{"formula": "C7H7Cl2CuN7", "sg": "No. 2", "xc": "r2SCAN+rVV10 shifted to the HSE06 gap", "n at 589 nm along the indicatrix axis 51° from the crystallographic c axis": 1.66, "refractive index at 589 nm in a direction 42° from the b axis": 1.86, "index of refraction at 589 nm along a principal axis tilted 38° from a": 1.93}
{"formula": "LiPbNpCl6", "sg": "No. 163", "xc": "r2SCAN+U", "mean atoms-in-molecules (AIM) charge on Li [e]": 0.92, "mean atoms-in-molecules (AIM) charge on Pb [e]": 1.39, "mean atoms-in-molecules (AIM) charge on Np [e]": 2.12, "mean atoms-in-molecules (AIM) charge on Cl [e]": -0.74}
{"formula": "Ag2AlCr2S6", "sg": "No. 12", "xc": "r2SCAN", "V_zz at the Ag nucleus [×10²¹ V/m²]": -21.2, "Ag quadrupolar asymmetry parameter η_Q": 0.00, "V_zz at the Al nucleus [×10²¹ V/m²]": 0.52, "Al quadrupolar asymmetry parameter η_Q": 0.17, "unsigned quadrupole coupling constant (QCC) of Al [MHz]": 1.83, "highest Al NQR frequency [MHz]": 0.545}
{"formula": "Ca2AgZn", "sg": "P21/m", "xc": "r2SCAN", "average Bader volume per Ca atom [Å3]": 16.7, "average Bader volume per Ag atom [Å3]": 38.6, "average Bader volume per Zn atom [Å3]": 34.3}
{"formula": "FeCrO3", "sg": "No. 148", "xc": "r2SCAN+U", "V_zz at the O nucleus [×10²¹ V/m²]": -3.71, "O quadrupolar asymmetry parameter η_Q": 0.41, "unsigned quadrupole coupling constant (QCC) of O [MHz]": 2.30, "highest O NQR frequency [MHz]": 0.668}
{"formula": "Ca5Al4", "sg": "No. 12", "xc": "r2SCAN", "average Bader volume per Ca atom [Å3]": 17.4, "average Bader volume per Al atom [Å3]": 44.5}
{"formula": "Ni3Nb(PO4)4", "sg": "No. 6", "xc": "r2SCAN+U", "3d-projected local density of states at the Fermi level per eV per nickel atom": 0.14, "4d-projected local density of states at the Fermi level per eV per niobium atom": 0.007, "3p-projected local density of states at the Fermi level per eV per phosphorus atom": 0.004, "2p-projected local density of states at the Fermi level per eV per oxygen atom": 0.11}
{"formula": "K3SmAs2S8", "sg": "No. 15", "xc": "HSE06", "remark": "4f levels left out", "calculated smallest direct band-gap energy E_g,dir [eV]": 2.90, "experiment": "band gap 2.2 eV (UV/vis/NIR spectroscopy)"}